| crystal | space group | functional | result | observed |
|---|---|---|---|---|
| calcium hafnium oxide (Ca6HfO8) | Fm-3m, #225 | DFT-r2SCAN | average linear thermal expansion coefficient at 300 K 11.1 ppm/K; mean α_L (300–1000 K) 12.4 ppm/K; mean linear CTE at 300 K (full QHA) 11.6 ppm/K; thermodynamic Gruneisen parameter (300 K) 1.50; (∂P/∂T)_V at 300 K 3.5 MPa/K; volumetric expansion from zero-point vibrations relative to the static lattice 0.80 % of volume | - |
| titanium copper antimonide (Ti5CuSb2) | I4/mcm, #140 | DFT-r2SCAN | average linear thermal expansion coefficient at 300 K 11.6 ppm/K; mean α_L (300–1000 K) 12.3 ppm/K; mean linear CTE at 300 K (full QHA) 12.4 ppm/K; thermodynamic Gruneisen parameter (300 K) 1.81; (∂P/∂T)_V at 300 K 4.1 MPa/K; volumetric expansion from zero-point vibrations relative to the static lattice 0.48 % of volume | - |
| LuNiO3 (lutetium nickelate) | P21/c, #14 | r2SCAN+U | average linear thermal expansion coefficient at 300 K 8.4 ppm/K; mean α_L (300–1000 K) 10.0 ppm/K; mean linear CTE at 300 K (full QHA) 8.8 ppm/K; thermodynamic Gruneisen parameter (300 K) 1.57; (∂P/∂T)_V at 300 K 4.9 MPa/K; volumetric expansion from zero-point vibrations relative to the static lattice 0.79 % of volume | - |
| hafnium titanium nitride (HfTi7N8) | Fm-3m, #225 | DFT-r2SCAN | average linear thermal expansion coefficient at 300 K 7.8 ppm/K; mean α_L (300–1000 K) 9.4 ppm/K; mean linear CTE at 300 K (full QHA) 8.2 ppm/K; electronic contribution to the thermal expansion coefficient 0.1 ppm/K; thermodynamic Gruneisen parameter (300 K) 2.04; (∂P/∂T)_V at 300 K 6.6 MPa/K | - |
| Gd3GaO6 | Cmc21 | DFT-r2SCAN | average linear thermal expansion coefficient at 300 K 8.2 ppm/K; mean α_L (300–1000 K) 9.3 ppm/K; mean linear CTE at 300 K (full QHA) 8.5 ppm/K; thermodynamic Gruneisen parameter (300 K) 1.45; (∂P/∂T)_V at 300 K 3.5 MPa/K; volumetric expansion from zero-point vibrations relative to the static lattice 0.61 % of volume | linear thermal expansion coefficient = 9.76 10⁻⁶/K (polycrystal, 298 to 1273 K, high-temperature X-ray diffraction) |
| AsPO5 | P212121, #19 | DFT-r2SCAN | average linear thermal expansion coefficient at 300 K 5.3 ppm/K; mean α_L (300–1000 K) 7.1 ppm/K; mean linear CTE at 300 K (full QHA) 5.3 ppm/K; thermodynamic Gruneisen parameter (300 K) 0.79; (∂P/∂T)_V at 300 K 1.8 MPa/K; volumetric expansion from zero-point vibrations relative to the static lattice 0.93 % of volume | - |
| indium aluminum phosphide (InAlP2) | P-4m2, #115 | DFT-r2SCAN | average linear thermal expansion coefficient at 300 K 4.3 ppm/K; mean α_L (300–1000 K) 5.1 ppm/K; mean linear CTE at 300 K (full QHA) 4.3 ppm/K; thermodynamic Gruneisen parameter (300 K) 0.64; (∂P/∂T)_V at 300 K 0.99 MPa/K; volumetric expansion from zero-point vibrations relative to the static lattice 0.45 % of volume | - |
| silver copper aluminum telluride (AgCuAl2Te4) | I-4, #82 | r2SCAN+rVV10 | average linear thermal expansion coefficient at 300 K 7.9 ppm/K; mean α_L (300–1000 K) 8.4 ppm/K; mean linear CTE at 300 K (full QHA) 8.3 ppm/K; thermodynamic Gruneisen parameter (300 K) 0.94; (∂P/∂T)_V at 300 K 1.3 MPa/K; volumetric expansion from zero-point vibrations relative to the static lattice 0.40 % of volume | - |
| gallium aluminum phosphide (Ga3AlP4) | I-42m, #121 | DFT-r2SCAN | average linear thermal expansion coefficient at 300 K 4.9 ppm/K; mean α_L (300–1000 K) 5.8 ppm/K; mean linear CTE at 300 K (full QHA) 5.0 ppm/K; thermodynamic Gruneisen parameter (300 K) 0.73; (∂P/∂T)_V at 300 K 1.3 MPa/K; volumetric expansion from zero-point vibrations relative to the static lattice 0.47 % of volume | - |
| Ag2GeS3 | Cmc21, #36 | DFT-r2SCAN | average linear thermal expansion coefficient at 300 K 6.9 ppm/K; mean linear CTE at 300 K (full QHA) 7.2 ppm/K; thermodynamic Gruneisen parameter (300 K) 0.67; (∂P/∂T)_V at 300 K 1.1 MPa/K; volumetric expansion from zero-point vibrations relative to the static lattice 0.52 % of volume; equilibrium volume at 300 K 22.54 Å^3/atom | volume = 22.06 Å³/atom (diffraction) |
| hafnium silicide (Hf3Si2) | P4/mbm, #127 | DFT-r2SCAN | average linear thermal expansion coefficient at 300 K 7.0 ppm/K; mean α_L (300–1000 K) 7.5 ppm/K; mean linear CTE at 300 K (full QHA) 7.2 ppm/K; thermodynamic Gruneisen parameter (300 K) 1.45; (∂P/∂T)_V at 300 K 3.1 MPa/K; volumetric expansion from zero-point vibrations relative to the static lattice 0.34 % of volume | - |
| calcite-type scandium borate | R-3c, #167 | DFT-r2SCAN | average linear thermal expansion coefficient at 300 K 5.1 ppm/K; mean α_L (300–1000 K) 6.5 ppm/K; mean linear CTE at 300 K (full QHA) 5.2 ppm/K; thermodynamic Gruneisen parameter (300 K) 0.98; (∂P/∂T)_V at 300 K 2.5 MPa/K; volumetric expansion from zero-point vibrations relative to the static lattice 0.75 % of volume | linear thermal expansion coefficient = 1.24 10⁻⁶/K (calcite type, in the basal plane, 298 K) |
| YAlO3 | Pnma | DFT-r2SCAN | average linear thermal expansion coefficient at 300 K 6.9 ppm/K; mean α_L (300–1000 K) 8.6 ppm/K; mean linear CTE at 300 K (full QHA) 7.1 ppm/K; thermodynamic Gruneisen parameter (300 K) 1.42; (∂P/∂T)_V at 300 K 4.2 MPa/K; volumetric expansion from zero-point vibrations relative to the static lattice 0.84 % of volume | linear thermal expansion coefficient = 9 10⁻⁶/K (perovskite, single crystal) |
| CaFeO2 | P-421m | r2SCAN+U | average linear thermal expansion coefficient at 300 K 8.4 ppm/K; mean α_L (300–1000 K) 9.8 ppm/K; mean linear CTE at 300 K (full QHA) 8.7 ppm/K; thermodynamic Gruneisen parameter (300 K) 0.91; (∂P/∂T)_V at 300 K 2.4 MPa/K; volumetric expansion from zero-point vibrations relative to the static lattice 0.75 % of volume | - |
| tungsten molybdenum sulfide (W3MoS8) | P-6m2, #187 | r2SCAN+rVV10 | average linear thermal expansion coefficient at 300 K 7.0 ppm/K; mean α_L (300–1000 K) 7.6 ppm/K; mean linear CTE at 300 K (full QHA) 7.3 ppm/K; thermodynamic Gruneisen parameter (300 K) 0.43; (∂P/∂T)_V at 300 K 0.83 MPa/K; volumetric expansion from zero-point vibrations relative to the static lattice 0.38 % of volume | - |
| α-magnesium sesquicarbide | - | DFT-r2SCAN | average linear thermal expansion coefficient at 300 K 8.0 ppm/K; mean α_L (300–1000 K) 9.8 ppm/K; mean linear CTE at 300 K (full QHA) 8.2 ppm/K; thermodynamic Gruneisen parameter (300 K) 0.99; (∂P/∂T)_V at 300 K 2.2 MPa/K; volumetric expansion from zero-point vibrations relative to the static lattice 1.04 % of volume | - |
| Cu3Ti-type SnCu3 | - | DFT-r2SCAN | average linear thermal expansion coefficient at 300 K 19.2 ppm/K; mean linear CTE at 300 K (full QHA) 22.0 ppm/K; thermodynamic Gruneisen parameter (300 K) 2.42; (∂P/∂T)_V at 300 K 6.9 MPa/K; volumetric expansion from zero-point vibrations relative to the static lattice 0.54 % of volume; equilibrium volume at 300 K 14.29 Å^3/atom | linear thermal expansion coefficient = 19 10⁻⁶/K (orthorhombic Cu3Ti type), volume = 14.05 Å³/atom (diffraction) |
| velikite (SnHgCu2S4) | - | DFT-r2SCAN | average linear thermal expansion coefficient at 300 K 9.8 ppm/K; mean α_L (300–1000 K) 10.6 ppm/K; mean linear CTE at 300 K (full QHA) 10.3 ppm/K; thermodynamic Gruneisen parameter (300 K) 1.14; (∂P/∂T)_V at 300 K 2.0 MPa/K; volumetric expansion from zero-point vibrations relative to the static lattice 0.57 % of volume | - |
| MoRu7 intermetallic | P-6m2, #187 | DFT-r2SCAN | average linear thermal expansion coefficient at 300 K 6.2 ppm/K; mean α_L (300–1000 K) 6.7 ppm/K; mean linear CTE at 300 K (full QHA) 6.5 ppm/K; electronic contribution to the thermal expansion coefficient 0.1 ppm/K; thermodynamic Gruneisen parameter (300 K) 2.12; (∂P/∂T)_V at 300 K 6.0 MPa/K | - |
| Cu7Ag | Fm-3m | DFT-r2SCAN | average linear thermal expansion coefficient at 300 K 16.1 ppm/K; mean α_L (300–1000 K) 16.7 ppm/K; mean linear CTE at 300 K (full QHA) 17.9 ppm/K; thermodynamic Gruneisen parameter (300 K) 2.21; (∂P/∂T)_V at 300 K 7.1 MPa/K; volumetric expansion from zero-point vibrations relative to the static lattice 0.58 % of volume | - |
| FeB-type PtY | - | DFT-r2SCAN | average linear thermal expansion coefficient at 300 K 10.0 ppm/K; mean α_L (300–1000 K) 10.3 ppm/K; mean linear CTE at 300 K (full QHA) 10.5 ppm/K; electronic contribution to the thermal expansion coefficient 0.1 ppm/K; thermodynamic Gruneisen parameter (300 K) 1.74; (∂P/∂T)_V at 300 K 3.2 MPa/K | - |
| Nb7B6C3 | Cmmm, #65 | DFT-r2SCAN | average linear thermal expansion coefficient at 300 K 5.7 ppm/K; mean α_L (300–1000 K) 7.1 ppm/K; mean linear CTE at 300 K (full QHA) 5.9 ppm/K; thermodynamic Gruneisen parameter (300 K) 1.78; (∂P/∂T)_V at 300 K 4.9 MPa/K; volumetric expansion from zero-point vibrations relative to the static lattice 0.66 % of volume | - |
| Al3Ca3SbSi2O14 | P321, #150 | DFT-r2SCAN | average linear thermal expansion coefficient at 300 K 7.4 ppm/K; mean α_L (300–1000 K) 8.9 ppm/K; mean linear CTE at 300 K (full QHA) 7.7 ppm/K; thermodynamic Gruneisen parameter (300 K) 1.07; (∂P/∂T)_V at 300 K 2.5 MPa/K; volumetric expansion from zero-point vibrations relative to the static lattice 0.75 % of volume | - |
| inverse perovskite InSc3N | - | DFT-r2SCAN | average linear thermal expansion coefficient at 300 K 8.7 ppm/K; mean α_L (300–1000 K) 9.8 ppm/K; mean linear CTE at 300 K (full QHA) 9.0 ppm/K; electronic contribution to the thermal expansion coefficient 0.1 ppm/K; thermodynamic Gruneisen parameter (300 K) 1.39; (∂P/∂T)_V at 300 K 2.9 MPa/K | - |